With DFT (r2SCAN), we obtain for Ca3CuAl3Sn2 (P-62m) a Vzz(Ca) of -0.96 ×10²¹ V/m², an asymmetry parameter η of the Ca EFG tensor of 0.52, a modulus of the calcium nuclear quadrupole coupling e²Qq/h of 0.947 MHz, a Ca NQR frequency ν_NQR (highest line) of 0.197 MHz, a Vzz(Cu) of 1.01 ×10²¹ V/m² and an asymmetry parameter η of the Cu EFG tensor of 0.00.
With DFT (r2SCAN), we obtain for monoclinic Li4AlIrO6 (C2, monoclinic) a Vzz(Al) of -0.29 ×10²¹ V/m², an asymmetry parameter η of the Al EFG tensor of 0.74, a modulus of the aluminum nuclear quadrupole coupling e²Qq/h of 1.04 MHz and an Al NQR frequency ν_NQR (highest line) of 0.286 MHz.
With DFT (r2SCAN), we obtain for Zr4NiP (P4/mcc) a Vzz(Zr) of 4.83 ×10²¹ V/m², an asymmetry parameter η of the Zr EFG tensor of 0.34, a modulus of the zirconium nuclear quadrupole coupling e²Qq/h of 20.6 MHz, a Zr NQR frequency ν_NQR (highest line) of 6.04 MHz, a Vzz(Ni) of 2.82 ×10²¹ V/m² and an asymmetry parameter η of the Ni EFG tensor of 0.00.
Calculations on cubic Laves phase UAl2 with DFT (r2SCAN) yield a Vzz(U) of 0.00 ×10²¹ V/m², a Vzz(Al) of 1.38 ×10²¹ V/m², an asymmetry parameter η of the Al EFG tensor of 0.00, a modulus of the aluminum nuclear quadrupole coupling e²Qq/h of 4.90 MHz and an Al NQR frequency ν_NQR (highest line) of 1.47 MHz.
Calculations on orthorhombic In (Fmmm, orthorhombic) with DFT (r2SCAN) yield a Vzz(In) of 1.92 ×10²¹ V/m², an asymmetry parameter η of the In EFG tensor of 0.10, a modulus of the indium nuclear quadrupole coupling e²Qq/h of 35.8 MHz and an In NQR frequency ν_NQR (highest line) of 5.96 MHz. As measured, In (I4/mmm) has a quadrupole coupling of 45.24 MHz (for In, for ¹¹⁵In, at 4.2 K, by nuclear quadrupole resonance, on a polycrystal).
Calculations on NaRa4CuO4(CO3)2 (I-42m) with DFT (r2SCAN) yield a Vzz(Na) of 0.54 ×10²¹ V/m², an asymmetry parameter η of the Na EFG tensor of 0.00, a modulus of the sodium nuclear quadrupole coupling e²Qq/h of 1.35 MHz, a Na NQR frequency ν_NQR (highest line) of 0.674 MHz, a Vzz(Ra) of 7.86 ×10²¹ V/m² and an asymmetry parameter η of the Ra EFG tensor of 0.45.
Calculations on tetragonal Cs2PdAt2Cl4 (I4/mmm, tetragonal) with r²SCAN+rVV10 yield a Vzz(Cl) of 19.5 ×10²¹ V/m², an asymmetry parameter η of the Cl EFG tensor of 0.07, a modulus of the chlorine nuclear quadrupole coupling e²Qq/h of 38.6 MHz and a Cl NQR frequency ν_NQR (highest line) of 19.3 MHz.
With r²SCAN+rVV10, we obtain for CaZnPBr (R-3m) a Vzz(Ca) of -0.005 ×10²¹ V/m², an asymmetry parameter η of the Ca EFG tensor of 0.00, a modulus of the calcium nuclear quadrupole coupling e²Qq/h of 0.0054 MHz, a Ca NQR frequency ν_NQR (highest line) of 0.0012 MHz, a Vzz(Zn) of 0.84 ×10²¹ V/m² and an asymmetry parameter η of the Zn EFG tensor of 0.00.
With r²SCAN+rVV10, we obtain for CdZnSe2 (I-42d) a Vzz(Cd) of 2.01 ×10²¹ V/m², an asymmetry parameter η of the Cd EFG tensor of 0.00, a Vzz(Zn) of -0.49 ×10²¹ V/m², an asymmetry parameter η of the Zn EFG tensor of 0.00, a modulus of the zinc nuclear quadrupole coupling e²Qq/h of 1.45 MHz and a Zn NQR frequency ν_NQR (highest line) of 0.435 MHz.
With DFT (r2SCAN), we obtain for Li3CrPu2S6 (C2/m) a Vzz(Cr) of 0.58 ×10²¹ V/m², an asymmetry parameter η of the Cr EFG tensor of 0.66, a modulus of the chromium nuclear quadrupole coupling e²Qq/h of 2.12 MHz and a Cr NQR frequency ν_NQR (highest line) of 1.13 MHz.
With DFT (r2SCAN), we obtain for monoclinic Ba2Pd2Zn (C2/c, monoclinic) a Vzz(Ba) of 11.1 ×10²¹ V/m², an asymmetry parameter η of the Ba EFG tensor of 0.69, a modulus of the barium nuclear quadrupole coupling e²Qq/h of 63.1 MHz, a Ba NQR frequency ν_NQR (highest line) of 34.0 MHz, a Vzz(Pd) of 11.4 ×10²¹ V/m² and an asymmetry parameter η of the Pd EFG tensor of 0.85.
With r²SCAN+rVV10, we obtain for monoclinic RbLiWS4 (P21/m, monoclinic) a Vzz(Rb) of -1.18 ×10²¹ V/m², an asymmetry parameter η of the Rb EFG tensor of 0.53, a modulus of the rubidium nuclear quadrupole coupling e²Qq/h of 3.82 MHz, a Rb NQR frequency ν_NQR (highest line) of 2.00 MHz, a Vzz(Li) of -0.086 ×10²¹ V/m² and an asymmetry parameter η of the Li EFG tensor of 0.20.